DFT results

Q: What does r2SCAN meta-GGA give for Ba<sub>4</sub>ZnAg<sub>2</sub>Al (C2)?
A: The ΔE<sub>f</sub> is -0.21 eV per atom.

Q: What does DFT-LDA give for YAgTe2 (C2/m)?
A: The calculated direct band gap is 0.966 eV.

Q: What does OFR2 give for Mg<sub>2</sub>GdPt<sub>9</sub> (R-3m)?
A: The density of states N(E) averaged over approximately E<sub>F</sub> ± 0.4 eV is 0.640 states/eV per atom, the spin polarization ratio near the Fermi energy is -1.13 % and the maximum local spin moment is 6.641 Bohr magnetons.

Q: What does r2SCAN meta-GGA give for Zr2TiRh3 (Immm) (+4.5% uniaxial strain along [001], other dimensions held)?
A: The mean nearest-neighbour distance is 2.689 Å, the smallest first-neighbour distance of titanium is 2.649 Å and the maximum first-shell bond length around titanium is 2.693 Å.

Task: estimate the SOGGA11 result for Zr<sub>2</sub>AgNi<sub>3</sub>In<sub>2</sub> (P-4m2) (+3% axial strain in the [001] direction).
Answer: density of states N(E) averaged over approximately E<sub>F</sub> ± 0.2 eV 0.738 states/eV per atom, strain energy 2.005 meV/atom and σ (uniaxial, tension positive) 1.581 GPa

Q: What does PET-OMat-S (machine-learned potential) give for BaV<sub>3</sub>O<sub>8</sub> (C2/m)?
A: The cell volume per atom is 16.0 Å³/atom.

Q: What does PET-OMAD-S (machine-learned potential) give for Ga<sub>2</sub>In<sub>4</sub>P<sub>5</sub>As (P3m1) (remark: without LO-TO splitting)?
A: The highest phonon wavenumber at q = 0 (without LO–TO splitting) is 353 cm-1.

Task: estimate the PET-OMAD-S (machine-learned potential) result for BaRhIrSn2 (I-4m2) (-1.2% biaxial strain in the (100) plane).
Answer: cell volume per atom 22.9 Å³/atom

Q: What does rVV10 give for C<sub>6</sub>H<sub>9</sub>BrN<sub>2</sub>S<sub>2</sub> (C2/c)?
A: The cell volume per atom is 11.3 Å³/atom.
Experimentally, it has a volume of 11.80 Å³/atom (291 K, diffraction).

Task: estimate the r2SCAN meta-GGA result for Sc<sub>2</sub>TaMn (Imm2).
Answer: density of states N(E) averaged over approximately E<sub>F</sub> ± 0.2 eV 0.780 states/eV per atom, mean Fermi velocity ⟨v<sub>F</sub>⟩ 2.969 10⁵ m/s, Hill-averaged shear modulus G<sub>H</sub> 59.66 GPa, Hill-averaged Young's modulus 150.8 GPa, Poisson's ratio from the Hill-averaged bulk and shear moduli 0.264 and longitudinal wave speed c<sub>L</sub> in a polycrystal 5.042 km s⁻¹

Q: What does DFT (PBEsol) give for CdZn<sub>5</sub>Se<sub>4</sub>Te<sub>2</sub> (P31m) (ε<sub>biax</sub> = -1.6% in the (0001) plane)?
A: The calculated electronic band gap is 0.87 eV.

Task: estimate the SCAN+rVV10 result for YNi<sub>2</sub>Cd (P6<sub>3</sub>/mmc).
Answer: density of states N(E) averaged over approximately E<sub>F</sub> ± 0.2 eV 0.531 states/eV per atom